crystal & space group & case & theory & remark & result & observed \\
\hline
HfZrO$_{4}$ & P2$_{1}$ & -1.6% (100) biaxial strain & DFT (PBE) & - & longest distance from Hf to its first shell of neighbours 2.239 Å; strain normal to the (100) plane 1.178 % & - \\
TiHfCN & R3m & +2.4% strain applied along the [0001] axis & DFT (PBE) & - & volume 11.2 Å³ per atom & - \\
Mn$_{2}$PF & R$\bar{3}$m & - & DFT (PBEsol) & not the ground state & density 4.989 g/cm³; mean distance to the nearest neighbour 2.339 Å; lattice constant a 3.296 Å; lattice constant c 16.96 Å; mean distance from the Mn site to its 6 nearest neighbours 2.372 Å & - \\
rutile GeO$_{2}$ & - & +2% (001) biaxial strain, out-of-plane dimension fixed & HSE06@PBE & - & computed band gap 2.60 eV & unstrained GeO2 (rutile, P42/mnm): band gap = 4.68 eV (10 K, optical absorption) \\
CoGe & P6$_{3}$/mmc & - & DFT (PBE) & - & density of states within about 0.2 eV of the Fermi level 0.531 states/eV per atom; mean Fermi velocity 5.244 10⁵ m/s & - \\
body-centered cubic Ba & - & - & optB88-vdW & - & volume 61.7 Å³ per atom & volume = 62.50 Å³/atom (5 K, diffraction) \\
MoSeTe & - & sheet, -3% uniaxial strain along a shortest lattice vector & PET-OMAD-S (machine-learned potential) & without LO-TO splitting & highest zone-center phonon frequency 328 cm⁻¹ & - \\
BaCaW$_{2}$O$_{8}$ & I$\bar{4}$ & at the lattice parameters of BaSrW$_{2}$O$_{8}$ & DFT (PBEsol) & doubtful & mean electron effective mass 1.99 electron masses & - \\
Mg$_{3}$Sn$_{3}$S$_{5}$Se & P3m1 & - & DFT (PBEsol) & - & volume 21.2 Å³ per atom & - \\
Sr$_{2}$HfSnO$_{6}$ & Fm$\bar{3}$m & - & DFT (PBE) & - & computed band gap 3.77 eV & - \\
Ge4STeSe2 & Pm & -0.5% biaxial strain in the (001) plane & rVV10 & - & volume 25.5 Å³ per atom & - \\
GeSiO$_{4}$ & C2 & - & HSE06@PBE & - & computed band gap 6.08 eV & - \\
1T-NbS$_{2}$ & P$\bar{3}$m1 & - & DFT (LDA) & without LO-TO splitting & highest zone-center phonon frequency 408 cm⁻¹ & NbS2 (3-layer polytype, R3m): highest zone-centre phonon = 450 cm⁻¹ (Raman spectroscopy) \\
ScAl$_{4}$BN$_{6}$ & P3m1 & - & DFT (PBE) & - & mean electron effective mass 1.37 electron masses & - \\
PbHg$_{6}$S$_{7}$ & R3m & - & r2SCAN+D3(BJ) & - & volume 26.9 Å³ per atom & - \\
BaTeSe & Fmmm & +0.5% (010) biaxial strain & GLLB-SC & - & computed smallest direct gap 1.685 eV & - \\
LuOs$_{2}$Si$_{2}$ & I4/mmm & - & DFT (r2SCAN) & - & density of states within about 0.2 eV of the Fermi level 0.553 states/eV per atom & - \\
Sc$_{3}$Ga$_{3}$WO$_{12}$ & R3 & - & DFT (PBE) & - & formation energy -2.51 eV per atom & - \\
Li2TaNbO6 & R-3 & +1.5% uniaxial strain along [0001], other dimensions held & HSE06@PBE & - & computed smallest direct gap 4.799 eV & - \\
Ti2Ta2Co5Ni & P4mm & - & DFT (r2SCAN) & - & density of states within about 0.2 eV of the Fermi level 0.846 states/eV per atom; spin polarisation near the Fermi level 15.75 %; largest spin moment on one atom 1.463 μB & - \\
InSe & - & sheet & DFT (PBEsol) & without LO-TO splitting & highest zone-center phonon frequency 227 cm⁻¹ & - \\
CdZn$_{5}$O$_{6}$ & Cm & -4.5% (010) biaxial strain & HSE06@PBE & - & computed band gap 2.07 eV & - \\
Si$_{2}$GeSn & P$\bar{4}$m2 & -3% strain applied along the [001] axis & DFT (PBEsol) & - & volume 23.8 Å³ per atom & - \\
YSc5N6 & Pmmm & -1% biaxial strain in the (001) plane & DFT (r2SCAN) & - & volume 11.8 Å³ per atom & - \\